compound & space group & system & theory & remark & result & measured \\
\hline
wurtzite GaP & P63mc & - & GGA-PBEsol & - & density 4.158 g/cm³; mean distance to the nearest neighbour 2.352 Å; lattice constant a 3.833 Å; lattice constant c 6.320 Å; mean distance from the Ga site to its 4 nearest neighbours 2.355 Å & GaP (P63mc): a = 3.839, c = 6.34 Å (nanostructure, powder X-ray diffraction); GaP (zincblende, F-43m): density = 4138 kg/m³ (298 K) \\
RbYS2 & R-3m & - & GGA-PBEsol & - & bulk modulus 47 GPa & - \\
MoNb2N3 & P-6m2 & - & LDA & - & density of states within about 0.2 eV of the Fermi level 0.376 states/eV per atom & - \\
HgZnS2 & P63mc & - & Stillinger-Weber (force field) & - & bulk modulus 87 GPa & - \\
AlB2-type MgB2 & P6/mmm & - & GGA-PBEsol & - & elastic constant C13 43.75 GPa; elastic constant C33 261.0 GPa; elastic constant C44 78.58 GPa; Poisson's ratio (Hill average) 0.179; longitudinal speed of sound in a polycrystal 10.91 km/s; transverse speed of sound in a polycrystal 6.824 km/s & Poisson's ratio = 0.181 (ceramic, resonant ultrasound spectroscopy) \\
C & Fd-3m & (001) plane strained biaxially by +2% & GGA-PBE & - & computed band gap 3.44 eV & unstrained C (diamond, Fd-3m): band gap = 5.5 eV \\
SrAg2Ge2 & I4/mmm & on the lattice of SrAg2Si2 & GGA-PBEsol & - & mean distance to the nearest neighbour 2.649 Å; mean distance from the Ge site to its 5 nearest neighbours 2.544 Å & - \\
Li2O & Fm-3m & [001], [110] shear strain component = +1.5% & GGA-PBEsol & - & mean distance to the nearest neighbour 1.971 Å; shortest distance from Li to its first shell of neighbours 1.971 Å; longest distance from Li to its first shell of neighbours 1.998 Å & - \\
VCoSi & F-43m & - & GGA-PBEsol & without LO-TO splitting & highest zone-center phonon frequency 373 cm⁻¹ & - \\
bcc Li & - & (001) plane strained biaxially by -3% & GGA-PBEsol & - & density of states within about 0.2 eV of the Fermi level 0.487 states/eV per atom; mean Fermi velocity 8.246 10⁵ m/s; Drude plasma energy (mean over directions) 6.713 eV; Drude plasma energy (in the basal plane) 6.726 eV; Drude plasma energy (along c) 6.686 eV; resistivity times mean free path, ρλ (mean over directions) 9.382 10⁻¹⁶ Ω m² & unstrained Li (Im-3m): plasma energy = 6.4 eV (by fitting optical data), plasma energy = 6.4 eV (Drude fit to optical data) \\
ordered Cd0.5Mg0.5S & R3m & - & GGA-PBE & - & volume 24.5 Å³ per atom & - \\
cubic InP & F-43m & (111) plane strained biaxially by +1% & GGA-PBEsol & - & computed smallest direct gap 0.423 eV & unstrained InP (cubic (-43m), F-43m): band gap = 1.35 eV \\